Calculated properties

[HISS] SnGeS2Se2 [P21/m], sheet, 1 layer: computed minimum direct band gap = 1.419 eV, hole conductivity effective mass (directional harmonic mean) = 0.588 m₀
[HSE06 hybrid DFT] rhombohedral Ga4HgP4Se [R3m]: computed minimum direct band gap = 1.638 eV
[r2SCAN+D3(BJ)+SOC] rhombohedral SnZrHfS6 [R3]: computed minimum direct band gap = 1.344 eV
[HSE06 hybrid DFT] orthorhombic Pb2MgSSe2 [Imm2]: computed minimum direct band gap = 1.700 eV
[HSE06+D3] MgSb2F8 [C2/m], sheet, 2 layers: computed minimum direct band gap = 6.391 eV, hole conductivity effective mass (directional harmonic mean) = 2.363 m₀
[HISS] tetragonal PtFr2H2 (100) surface [I4/mmm], film thickness 8.8 Å: computed minimum direct band gap = 1.645 eV
[HISS] monoclinic InCd2CuSe4 (010) surface [Cm], film thickness 8.4 Å: computed minimum direct band gap = 2.079 eV [experimental value: bulk InCd2CuSe4 (alloy, F-43m): band gap = 1.05 eV]
[r2SCAN meta-GGA] orthorhombic PbCa3H2 (110) surface [Cmcm], film thickness 13.9 Å: computed minimum direct band gap = 0.200 eV
[DFT (PBEsol)] orthorhombic Cd3Se2Te (100) surface [Imm2], film thickness 13.2 Å: computed minimum direct band gap = 1.142 eV
[HSE06 hybrid DFT] MgZn4Se4Te [Imm2], (010) surface, 6.1 Å film: computed minimum direct band gap = 2.417 eV
[DFT (PBEsol)] hexagonal NaICl2 [P63/mmc]: computed minimum direct band gap = 1.312 eV
[HSE06 hybrid DFT] hexagonal PbKP (11-20) surface [P63mc], film thickness 4.1 Å: computed minimum direct band gap = 1.512 eV
[HSE06 hybrid DFT] orthorhombic Hg2MgS3 (100) surface [Cmc21], film thickness 6.1 Å: computed minimum direct band gap = 3.044 eV
[DFT (PBEsol)] orthorhombic CdPb2S3 (100) surface [Imm2], film thickness 10.6 Å: computed minimum direct band gap = 0.515 eV
[HSE06 hybrid DFT] Ca2AsI [R-3m], (11-20) surface, 8.7 Å film: computed minimum direct band gap = 1.925 eV
[HSE06+D3(BJ)] TiS2 [C2/m], sheet, 4 layers: computed minimum direct band gap = 1.132 eV
[revTPSS] monoclinic Pb6Se5Te (010) surface [C2/m], film thickness 19.6 Å: computed minimum direct band gap = 0.384 eV
[HSE12+SOC] monoclinic Al2In3NP4 (010) surface [Cm], film thickness 3.9 Å: computed minimum direct band gap = 3.258 eV
[HSE12s] orthorhombic Ag2SiTe3 [Cmc21]: computed minimum direct band gap = 1.425 eV, hole conductivity effective mass (directional harmonic mean) = 0.534 m₀
[DFT (PBEsol)] tetragonal Cu2AgPSe4 (100) surface [I-42m], film thickness 5.7 Å: computed minimum direct band gap = 1.391 eV
[HSE06 hybrid DFT] B4PAs2Sb [R3m], (11-20) surface, 3.4 Å film: computed minimum direct band gap = 2.177 eV
[HSE06 hybrid DFT] rhombohedral AgSr2O2Br [R-3m]: computed minimum direct band gap = 4.399 eV
[DFT-LDA] orthorhombic AgAuK2O4 (010) surface [Amm2], film thickness 10.7 Å (remark: doubtful: the gap is so narrow that the bands may be crossed or inverted): computed minimum direct band gap = 0.525 eV
[HISS+SOC] CsLi2Sb [Pmmn], (100) surface, 19.1 Å film: computed minimum direct band gap = 1.693 eV